First-principles data

formula, symmetry, case, functional, remark, volume [Å³/atom], experiment
HfNb3O8, Immm, at 12 GPa, SevenNet-l3i5 (machine-learned potential), -, 11.9, -
orthorhombic FeLa2O6Ti, "Amm2, #38", -, PBE, -, 20.3, -
monoclinic Mo3N4W, "P2/m, #10", -, PBE, -, 10.1, -
spinel In2MnO4, -, (001)-plane biaxial strain: -0.75%, PBE, -, 13.5, -
B3PAsSb, P3m1, -, PET-OMat-S (machine-learned potential), -, 14.7, -
K3HoV2O8, P-3m1, -, PBE+U, -, 17.1, "volume 16.03 Å³/atom (293 K, diffraction)"
cubic BaCu3O12Ru4, "Im-3, #204", -, vdW-DF-C09, doubtful, 10.4, -
rhombohedral potassium hexafluoroarsenate, -, uniaxial strain ε = +1.5% along [11-20], PET-MAD-S 1.6 (machine-learned potential), -, 13.8, "unstrained KAsF6 (R-3): volume 14.17 Å³/atom (291 K, diffraction)"